DFT results

Formula	Space group	System	Functional	Remark	Result	expt.
monoclinic SrZrC2I2	Cm, no. 8	+2.4% biaxial strain in the (001) plane	PBE+D3(BJ)	-	unit-cell edge length a 7.415 Å; lattice parameter b 3.950 Å; c 10.28 Å; crystal density 5.044 g/cc; nearest-neighbor distance averaged over all atoms 2.285 Å; minimum first-shell coordination distance d_min of Zr 2.201 Å	-
MnTe	Fm-3m	-	PBEsol	not the ground state	unit-cell edge length a 5.590 Å; crystal density 6.940 g/cc; nearest-neighbor distance averaged over all atoms 2.795 Å; minimum first-shell coordination distance d_min of Te 2.795 Å; longest Te bond length in the first coordination shell 2.795 Å	MnTe (hexagonal, P63/mmc): density 6 g/cm³ (298 K)
Ge2Si	P3m1	-	PBEsol	-	computed VBM–CBM gap 0.34 eV	-
monoclinic ScCu3Al2O6	C2/m, no. 12	-	PBE	doubtful: it includes the strain energy of another functional's geometry	ΔHf -2.11 eV per atom	-
Sn2ScTaO6	Amm2	-	MACE-MPA-0 (machine-learned potential)	-	shear modulus (VRH average) 30.68 GPa; Hill Young's modulus EH 82.75 GPa	-
InGaP2	P-4m2	-	r²SCAN	-	directionally averaged hole effective mass (harmonic mean) 0.209 m0	-
In4GaAlAs6	Cm	at 4 GPa	r²SCANh	-	computed VBM–CBM gap 1.26 eV	-
hexagonal TiTaN2	P-6m2, no. 187	at 2 GPa	LDA	-	DOS near EF (about ±0.2 eV) 0.426 states/eV per atom; Fermi-surface average of vF 3.961 10⁵ m/s	-
orthorhombic manganese tetraboride	Pnnm, no. 58	spins ferromagnetic	PBEsol	-	magnetic moment per atom 0.11 μB/atom	-
cubic Ta3Sn	Pm-3m, no. 221	-	WC	-	DOS near EF (about ±0.2 eV) 0.975 states/eV per atom	-
orthorhombic NiPdGe2	Pmn21, no. 31	-4.5% biaxial strain in the (001) plane	PBEsol	-	DOS near EF (about ±0.2 eV) 0.383 states/eV per atom; strain energy Es 42.25 meV/atom; average of the two in-plane principal stresses (tension taken as positive) -9.998 GPa	-
rock-salt scandium monocarbide	Fm-3m, no. 225	-	r²SCAN	without LO-TO splitting	highest-frequency Γ mode without LO–TO splitting 432 cm⁻¹	-
ScHfH4	R-3m	-	PET-MAD-S 1.6 (machine-learned potential)	without LO-TO splitting	highest-frequency Γ mode without LO–TO splitting 1395 cm⁻¹	-
rock-salt calcium sulphide	-	-	r²SCAN	-	cell volume per atom 23.2 Å³ per atom	volume 23.03 Å³/atom (diffraction)
BaSb2O6	P-31m	-	HSE06@PBE	-	computed VBM–CBM gap 4.72 eV	-
HfSSe	-	sheet, -0.8% uniaxial strain along a shortest lattice vector	LDA	-	lateral strain ε_lat (in-plane) 0.160 %	-